Calculated properties

[r²SCAN] Cs2AuAs (cesium gold arsenide) [Cmcm], external pressure of 6 GPa (remark: doubtful): mean electronic dielectric constant ε_∞ = 7.879, directionally averaged long-wavelength refractive index = 2.807
[r²SCAN] AgAu2TeSe3Br [Cm]: volume per atom = 28.0 Å³ per atom
[LDA] ordered AsSeI0.5Br0.5 [Pm]: maximum phonon frequency at Γ (simulation cell) = 257.1 cm^-1
[r²SCAN] BeZnSeTe [P3m1], external pressure of 1.5 GPa: volume per atom = 22.2 Å³ per atom
[WC] chalcopyrite silver indium selenide [I-42d]: volume per atom = 28.1 Å³ per atom; vs measured: volume = 27.00 Å³/atom (diffraction)
[PET-MAD-S 1.6+D3(BJ) (machine-learned potential)] AlNH2 [Cm]: volume per atom = 10.0 Å³ per atom
[r²SCAN+rVV10] MnSnTaS6 [P3m1]: lowest optical phonon frequency at Γ (imaginary shown as negative) = 22.06 cm^-1
[r²SCAN] intermetallic TaFeAuAl [F-43m] (remark: not the ground state): density ρ = 12.36 g/cc, nearest-neighbor distance averaged over all atoms = 2.719 Å, length of lattice vector a = 6.279 Å, mean distance between the gold site and the 8 closest atoms = 2.719 Å
[r²SCAN] PtPdNi2Si2 (platinum palladium nickel silicide) [P4mm]: density of electronic states g(E) within roughly 0.2 eV on either side of the Fermi level = 0.147 states/eV per atom
[PET-MAD-S 1.6 (machine-learned potential)] BaP (barium phosphide) [P-62m]: volume per atom = 33.1 Å³ per atom
[MACE-MPA-0 (machine-learned potential)] SrLa2HfO6 (strontium lanthanum hafnium oxide) [R3]: lowest optical phonon frequency at Γ (imaginary shown as negative) = 97.19 cm^-1
[WC] intermetallic ScMo5 [C2/m], external pressure of 3 GPa: density of electronic states g(E) within roughly 0.2 eV on either side of the Fermi level = 0.676 states/eV per atom
[HISS] Cu3ZnAl2 [P4/mmm]: bulk modulus B_0 = 121 GPa
[HSE06] La2Rh4NiPdB2 [I4/mmm], +1.5% uniaxial strain along [001]: volume per atom = 15.2 Å³ per atom
[HSE06] Nb2AgC (niobium silver carbide) [P6_3/mmc]: bulk modulus B_0 = 158 GPa
[r²SCAN] YScIn2N4 (yttrium scandium indium nitride) [P-42m]: volume per atom = 15.9 Å³ per atom
[SevenNet-0 (machine-learned potential)] RbVN2 [I-42d] (remark: doubtful): volume per atom = 18.0 Å³ per atom
[r²SCAN] ordered K0.75Rb0.25F2 [Immm] (remark: doubtful: the average over energy may be far from the value at the Fermi level itself, and can even change the other way): density of electronic states g(E) within roughly 0.4 eV on either side of the Fermi level = 0.885 states/eV per atom
[HSE06] Ba2LuAsO6 [Fm-3m]: computed smallest valence-to-conduction band gap at the same k-point = 4.954 eV
[SevenNet-l3i5 (machine-learned potential)] HfMoSi2C4 [P3m1], +2% (0001) biaxial strain, out-of-plane dimension fixed: strain energy E_s = 14.38 meV per atom, mean in-plane stress (negative in compression) = 8.792 GPa
[PBEsol] SrAgO2 (strontium silver oxide) [P4/mmm]: bulk modulus B_0 = 106 GPa
[PBEsol] CuSc2ZrO (copper scandium zirconium oxide) [P4/mmm]: volume per atom = 15.9 Å³ per atom
[LDA] Sr2MgBN3 [P4/mmm]: formation energy = -1.25 eV/atom
[PBEsol] Cu3InSb2 (copper indium antimonide) [I4/mmm] (remark: without LO-TO splitting): highest phonon wavenumber at q = 0 (without LO–TO splitting) = 218 cm^-1
[PBEsol] CoAl2 [P4/mmm]: density of electronic states g(E) within roughly 0.4 eV on either side of the Fermi level = 0.448 states/eV per atom, shear modulus (VRH average) = 79.23 GPa, Young's modulus E in the Hill approximation = 198.0 GPa, maximum phonon frequency at Γ (simulation cell) = 417.4 cm^-1, isotropic Poisson ratio (VRH) = 0.250, polycrystalline P-wave velocity = 7.439 km/s
[v2-sregTM] Ag2HgGeS4 [I-42m]: m_h* (harmonic average over directions) = 0.242 m_0
[r²SCAN] NbAl [P21/m]: formation energy = -0.35 eV/atom
[PBEsol] SnTiGe2Te2 [P4mm], -1.2% axial strain in the [001] direction (remark: without LO-TO splitting): highest phonon wavenumber at q = 0 (without LO–TO splitting) = 221 cm^-1
[PBEsol] cadmium silicon phosphide [Pna2_1], constrained to the ZnSiP2 lattice: computed bandgap = 1.61 eV; vs measured: unstrained CdSiP2 (chalcopyrite, I-42d): band gap = 2.15 eV
[PET-MAD-S 1.6 (machine-learned potential)] LiBiH6 (lithium bismuth hydride) [P312] (remark: without LO-TO splitting): highest phonon wavenumber at q = 0 (without LO–TO splitting) = 1628 cm^-1
[rev-vdW-DF2] 2H-tungsten disulfide, -4.5% axial strain in the [1-100] direction (remark: doubtful: two programs disagree under rev-vdW-DF2): c-axis lattice thermal conductivity at room temperature = 2.624 W/mK; vs measured: unstrained WS2 (P63/mmc): thermal conductivity = 2.9 W/(m K) (along c, 295 K, frequency-domain thermoreflectance)
[r²SCAN] BaSrCu3O5 (barium strontium copper oxide) [Amm2], -3% (001) biaxial strain, out-of-plane dimension fixed: density of electronic states g(E) within roughly 0.2 eV on either side of the Fermi level = 0.307 states/eV per atom, mean in-plane stress (negative in compression) = -8.162 GPa